First-principles data

Within AM05, CsCl-type LaAg (Pm3̄m) is found to have a bulk modulus of 55 GPa. Experiment gives it a bulk modulus of 48.9 GPa (270 K, from measured elastic constants).
Within r2SCAN0, monoclinic CsH₂PO₄ (P2₁/m) is found to have a formation energy of -2.00 eV/atom. Measurements on it find a formation enthalpy of -374 kcal/mol (298 K).
Within RPBE, orthorhombic LaScO₃ is found to have a formation energy of -3.33 eV/atom.
Within AM05, chrysoberyl (BeAl₂O₄) is found to have an elastic constant C33 of 496 GPa, an elastic constant C44 of 138 GPa and an elastic constant C66 of 139 GPa.
Nd2Zr2O7 (Fd-3m) was studied in revTPSS, where its volume equals 13.9 Å³/atom. When it is measured, the volume is 13.86 Å³/atom (diffraction).
Within r2SCANh, Cs₂Cd₃Te₄ (Ibam) is found to have a lattice constant a of 6.813 Å, a lattice constant b of 13.266 Å and a lattice constant c of 15.678 Å. Experimentally, Cs2Cd3Te4 (Ibam) has a = 6.667, b = 13.01, c = 15.39 Å (diffraction, on the paper's own axes).
Within vdW-DF2, LiLuF4 (I41/a) is found to have a volume of 12.2 Å³/atom.
zinc-blende BP (F-43m) was studied in r2SCAN0, where its TO phonon at Γ equals 853 cm⁻¹. Measurements on it find a zone-centre TO phonon of 800 cm⁻¹ (zincblende, Raman).